Computed values

Task: estimate the DFT (r2SCAN) result for CaNbNO2 in P4mm.
Answer: highest zone-centre vibration of the computed cell 939.8 cm⁻¹

Task: estimate the hybrid DFT (HSE06) result for Rb4AuBr3 in Cmmm.
Answer: theoretical smallest direct gap 3.903 eV

Q: What does PET-OMAD-S (machine-learned potential) give for gallium aluminum nitride (GaAl7N8) in P3m1?
A: The mean lattice thermal conductivity at 300 K is 144.8 W/(m K), the lattice thermal conductivity across the c axis at 300 K is 186.1 W/(m K), the lattice thermal conductivity along the c axis at 300 K is 62.39 W/(m K) and the mean lattice thermal conductivity at 300 K with a single isotope of each element is 147.9 W/(m K).

Task: estimate the hybrid DFT (HSE06) result for lead lanthanum niobium oxide (Pb2LaNbO6) in I4/m.
Answer: theoretical smallest direct gap 2.953 eV and hole mass (harmonic mean over directions) 0.616 m_e

Task: estimate the DFT (r2SCAN) result for Sn3S3Se2Te in P3m1.
Answer: density of states within about 0.2 eV of the Fermi level 0.148 states/eV per atom

Q: What does DFT (r2SCAN) give for intermetallic Nb3Cu2 in I4/mmm (at 4 GPa)?
A: The density of states within about 0.2 eV of the Fermi level is 0.577 states/eV per atom.

Task: estimate the hybrid DFT (HSE06) result for Co4FeNi3 in Im-3m.
Answer: density of states within about 0.2 eV of the Fermi level 0.382 states/eV per atom, spin polarisation near the Fermi level -16.48 % and largest spin moment on one atom 3.355 μB

Q: What does HISS give for KNaSbH in P3m1?
A: The theoretical smallest direct gap is 2.115 eV, the hole mass (harmonic mean over directions) is 0.660 m_e, the shear modulus (Hill average) is 6.58 GPa, the Young's modulus (Hill average) is 17.14 GPa, the elastic constant C11 is 35.79 GPa and the elastic constant C12 is 14.06 GPa.

Q: What does DFT-PBEsol give for intermetallic Pd5Zn in Cmmm?
A: The lowest optical phonon at the zone centre (negative if imaginary) is 124.4 cm⁻¹.

Q: What does hybrid DFT (HSE06) give for CsC2N2Br in R-3m?
A: The theoretical band gap is 6.7 eV.

Q: What does DFT (r2SCAN) give for L12 VPd3 (remark: not the ground state)?
A: The lowest optical phonon at the zone centre (negative if imaginary) is 133.7 cm⁻¹.

Task: estimate the DFT-PBEsol result for PbSi4C5 in I-4.
Answer: volume 12 Å³/atom

Task: estimate the DFT-PBEsol result for LuScB2O6 in R-3 (+1% [0001] uniaxial strain).
Answer: lowest optical phonon at the zone centre (negative if imaginary) 120.9 cm⁻¹

Q: What does DFT (r2SCAN) give for intermetallic Nb2CrMn in Fm-3m (-1% [001] uniaxial strain)?
A: The density is 8.467 g/cm³, the mean distance to the nearest neighbour is 2.652 Å, the shortest distance from Cr to its first shell of neighbours is 2.652 Å, the longest distance from Cr to its first shell of neighbours is 2.652 Å and the mean transverse strain is 0.244 %.

Q: What does r2SCAN+SOC give for MgBe7S5Se3 in P3m1?
A: The mean electron mass is 0.51 m_e.

Q: What does OFR2 give for Ga2PN in P4/mmm (under biaxial strain of +2.4% in the (001) plane)?
A: The density of states within about 0.2 eV of the Fermi level is 0.484 states/eV per atom, the mean Fermi velocity is 4.924 10⁵ m/s and the mean in-plane stress, positive in tension is 5.338 GPa.

Task: estimate the PET-OMat-S (machine-learned potential) result for ruthenium germanide (Ru5Ge) in P2/m.
Answer: volume 14 Å³/atom

Q: What does DFT-PBEsol give for cesium silver bismuth bromide (Cs2AgBiBr6) in Fm-3m?
A: The volume is 35 Å³/atom.

Q: What does hybrid DFT (HSE06) give for barium titanium oxide (Ba3Ti2O7) in Fmm2 (at 7.5 GPa)?
A: The theoretical smallest direct gap is 3.470 eV.

Task: estimate the hybrid DFT (HSE06) result for MgCd2BeSe4 in Pm (on the lattice of MgCd2BeS4).
Answer: theoretical smallest direct gap 2.705 eV

Q: What does hybrid DFT (HSE06) give for orthorhombic SnS in Pnma (under biaxial strain of -1% in the (100) plane)?
A: The theoretical band gap is 1.2 eV.
Measurements on unstrained SnS (orthorhombic layered, Pnma) find a band gap of 1.15 eV (80 K, optical absorption).

Task: estimate the DFT (r2SCAN) result for SrCaSn2TeS3 in Pm (remark: without LO-TO splitting).
Answer: top optical phonon 258 cm-1

Task: estimate the DFT-PBEsol result for platinum telluride (PtTe) in R3m.
Answer: lowest optical phonon at the zone centre (negative if imaginary) 77.30 cm⁻¹

Q: What does WC give for orthorhombic perovskite BaTiO3?
A: The theoretical band gap is 2.2 eV.
Experimentally, BaTiO3 (P4mm) has a band gap of 3.1 eV (undoped, approximate).

Q: What does PET-OMat-S+D3(BJ) (machine-learned potential) give for In3Ga2P3Sb2 in R3m?
A: The energy of formation is -0.1 eV/atom.

Q: What does DFT-PBEsol give for cesium potassium cadmium arsenide (CsKCd2As2) in C2/m?
A: The volume is 32 Å³/atom.

Task: estimate the r2SCAN+SOC result for Ge13C in I-4m2 (under biaxial strain of +2% in the (001) plane).
Answer: density of states within about 0.4 eV of the Fermi level 0.085 states/eV per atom

Q: What does hybrid DFT (HSE06) give for AlNbO4 in Cmmm?
A: The lattice constant a is 6.356 Å, the lattice constant b is 6.489 Å, the lattice constant c is 2.977 Å, the density is 4.974 g/cm³, the mean distance to the nearest neighbour is 1.938 Å and the shortest distance from Al to its first shell of neighbours is 1.926 Å.

Q: What does SCAN+rVV10 give for VInSbF6 in P3 (under biaxial strain of +2% in the (0001) plane)?
A: The largest spin moment on one atom is 2.656 μB.

Task: estimate the DFT-PBEsol result for barium calcium selenide (Ba2CaSe3) in P-3m1.
Answer: long-wavelength refractive index (mean over directions) 2.391 and birefringence (extraordinary less ordinary index) 0.018

Task: estimate the PET-OMAD-S (machine-learned potential) result for BiSb3O8 in C2 (under biaxial strain of +3% in the (001) plane).
Answer: volume 13 Å³/atom

Task: estimate the OFR2 result for hafnium nickel boride (HfNi2B2) in Fmmm.
Answer: density of states within about 0.4 eV of the Fermi level 0.534 states/eV per atom